First-principles data

At the PBEsol level, MgCd3 (Pm-3m) (remark: without LO-TO splitting) shows a highest zone-center phonon frequency of 193 cm-1.

At the HSE06 level, tetragonal PdSn2 (No. 140) shows a lowest optical phonon at the zone centre (negative if imaginary) of 62.59 cm⁻¹.

At the HSE06 level, Mg2ScPd2 (C2/m) (+0.8% uniaxial strain along [001]) shows a volume of 17.7 Å³/atom.

According to HISS+SOC, monoclinic PbZn4S3Se2 (No. 12) has a calculated smallest direct gap of 1.457 eV.

At the r2SCAN level, hexagonal hydrogen chloride (No. 186) shows a calculated smallest direct gap of 6.214 eV.

At the PBEsol level, triclinic Ba3Hf3Sb2P4 (No. 2) shows a formation energy of -1.00 eV/atom.

According to PBEsol, Sc3GeSe2 (Immm) (-3% uniaxial strain along [100]) (remark: without LO-TO splitting) has a highest zone-center phonon frequency of 273 cm-1.

At the HSE06 level, trigonal GePb2Te3 (No. 164) (under 6 GPa) shows a lattice constant a of 4.300 Å, a lattice constant c of 10.70 Å, a density of 8.428 g/cm³, a mean distance to the nearest neighbour of 3.023 Å, a shortest distance from Pb to its first shell of neighbours of 3.124 Å and a longest distance from Pb to its first shell of neighbours of 3.135 Å.

At the PET-OMAD-S (machine-learned potential) level, SnSi11 (Pmm2) shows a volume of 21.0 Å³/atom.

At the SCAN0 level, cubic antiperovskite Ca3GeO (No. 221) (-0.75% strain applied along the [001] axis) shows a calculated smallest direct gap of 1.291 eV, an energy relative to the unstrained cell of 0.443 meV/atom and a uniaxial stress, positive in tension of -0.984 GPa. Experiment gives Ca3GeO (Imma) an optical gap of 0.8 eV (from a Tauc plot for a direct gap, at room temperature, by diffuse reflectance, on a pressed powder).

According to HSE12+SOC, hexagonal HfMoC2 (No. 194) has a density of states within about 0.2 eV of the Fermi level of 0.020 states/eV per atom.

At the PBEsol level, tetragonal KCaP (No. 129) shows a formation energy of -0.80 eV/atom.

According to r²SCAN+SOC, monoclinic K2HfF4Cl2 (No. 12) has a formation energy of -3.21 eV/atom.

According to MACE-MPA-0+D3(BJ) (machine-learned potential), tetragonal Mg2CdZnO4 (No. 121) (+2.4% (001) biaxial strain) has an energy relative to the unstrained cell of 3.087 meV/atom and a mean in-plane stress, positive in tension of 1.558 GPa.

At the PBEsol level, tetragonal LaCo2Sn2B (No. 123) (remark: doubtful: it relaxed to a cell whose proportions differ from the given one's by over 8%) shows a transverse speed of sound in a polycrystal of 2.745 km/s and an elastic Debye temperature of 355.4 K.

At the DD-r²SCANH level, delafossite silver gallium oxide (No. 166) (-1% strain applied along the [11-20] axis) shows a calculated smallest direct gap of 3.886 eV. In the lab, unstrained AgGaO2 (Pna21) shows a band gap of 2.19 eV (powder).